According to GGA-PBE, TiKS2 (R-3m, rhombohedral) has a largest atomic moment of 0.74 μB, a magnetisation of 0.00 T, a size of the spin polarisation at Fermi level of 0.0 % and a lead of parallel spins over the best other order of -2 meV per magnetic atom.
At the r²SCAN level, PbAlF5 (P2/c) shows a theoretical band gap of 6.08 eV.
At the r²SCAN level, a (0001) slab of MAX-phase AlTi2N shows a surface energy of 2.37 J/m2.
According to r²SCAN, BiPbRbF6 (P-6, hexagonal) has a density of 7.27 g/cm³, an energy above competing phases of 12 meV/atom and a cohesive energy of 3.93 eV/atom.
According to GGA-PBE, C14 CeOs2 (P63/mmc) has a volume of 18.5 Å³/atom.
At the r²SCAN level, Pd7Y6 (R-3, rhombohedral) shows a density of 7.52 g/cm³, an energy above competing phases of 33 meV/atom, a cohesive energy of 5.00 eV/atom and a states at Fermi level of 0.58 per eV per atom.
According to r²SCAN+rVV10, Sc3BaSb (I4/mmm, tetragonal) (remark: the magnetic order is undecided) has a largest atomic moment of 0.32 μB, a magnetisation of 0.00 T, a size of the spin polarisation at Fermi level of 0.0 % and a lead of parallel spins over the best other order of -4 meV per magnetic atom.
At the r²SCAN+rVV10 level, BiCl3 (Pnma) shows a volume of 26.0 Å³/atom. When BiCl3 (Pna21) is measured, the volume is 27.58 Å³/atom (diffraction).
According to r²SCAN+rVV10, a (110) slab of In2Au (Fm-3m, cubic) has a surface energy of 0.89 J/m2.
According to HSE, sulvanite-type copper tantalum selenide has a theoretical least direct gap of 2.98 eV.
At the r²SCAN+rVV10 level, V2ThCdO8 (I-4m2, tetragonal) shows a mean electron mass of 1.58 m_e.
At the GGA-PBE level, PtW (Pmma, orthorhombic) shows an energy of formation of -0.24 eV/atom.
According to RPBE, a (11-21) slab of Rh3DyB2 (P6/mmm, hexagonal) has an adsorption energy of N by RPBE of -0.90 eV.
According to r²SCAN, NaReN2 (P63/mmc) has an energy of formation of -0.49 eV/atom.
According to VASP (PBEsol), ZnTe doped to 10^19.86 cm⁻³ with arsenic and grown at 1000 °C with the anion chemical potential a fraction 0.32 of the way from the anion-poor to the anion-rich limit has a log10 of the holes per cm³ of 19.86, a log10 of the compensating charge per cm³ of 15.15, a log10 of the solubility per cm³ of 20.42 and a supersaturation of -0.326 eV.
At the GGA-PBE level, hexagonal PbPt shows a net moment of 0.00 μB/atom.
At the HSE level, ScTlO2 (R-3m, rhombohedral) shows a theoretical least direct gap of 1.74 eV.
According to r²SCAN, a (0001) slab of Hf8N9 (R-3m, rhombohedral) has a work function of 5.94 eV.
According to r²SCAN, Fe2CoNi (P4/mmm) has a net moment of 2.17 μB/atom.
According to r²SCAN, CoLaGe3 (I4mm, tetragonal) has a theoretical band gap of 0.00 eV. In the lab, it shows a band gap of 0 eV (a metal, no gap).
At the BEEF-vdW level, Sc2Na2KO4F (R-3m, rhombohedral) shows a net moment of 0.00 μB/atom.
At the r²SCAN level, the (100) surface of zinc-blende HgSe (F-43m) shows a surface energy of 0.15 J/m2.
According to HSE, IrCs3F6 (P-1, triclinic) has a theoretical band gap of 4.38 eV.
According to r²SCAN+rVV10, 1T'''-molybdenum(IV) sulfide has a volume of 18.4 Å³/atom. In the lab, MoS2 (R3m) shows a volume of 17.61 Å³/atom (diffraction).